Crystal; Space group; Functional; Remark; Volume [Å³/atom]; measured
rhombohedral VCl3; R-3; revPBE; it relaxed far from the starting structure; 34.5; volume = 22.62 Å³/atom (diffraction)
CsCl-type CsAu; -; vdW-DF2; -; 44.1; volume = 38.71 Å³/atom (diffraction)
Ho-211 (BaHo2CuO5); -; revPBE+D3; -; 13.5; volume = 13.67 Å³/atom (diffraction)
cubic Laves phase LaPt2; -; optB86b-vdW; -; 19.8; volume = 19.43 Å³/atom (diffraction)
full-Heusler Fe2MnSi; -; r2SCAN+D4; -; 10.7; volume = 10.92 Å³/atom (diffraction)
hcp Dy; P63/mmc; revPBE+D3; -; 30.1; volume = 31.52 Å³/atom (diffraction)
zircon-type LuVO4; -; PBE+D3; -; 12.9; volume = 12.80 Å³/atom (298 K, diffraction)
cubic LaRu4Sb12; Im-3; PBEsol, at 300 K with vibrations, on the crystal relaxed again in that; -; 23.6; -
monoclinic Gd(NO3)(OH)2; P2_1; r2SCAN0; -; 10.0; volume = 10.11 Å³/atom (296 K, diffraction)
cubic Cd4As2Br3; Pa-3; SCAN; -; 28.4; volume = 27.95 Å³/atom (150 K, diffraction)
monoclinic NaSbS2; -; DFT-LDA; -; 22.0; NaSbS2 (P-1): volume = 23.95 Å³/atom (diffraction)
D024 TiPd3; P6_3/mmc; r2SCANh; -; 14.6; TiPd3 (Pm-3m): volume = 13.94 Å³/atom (diffraction)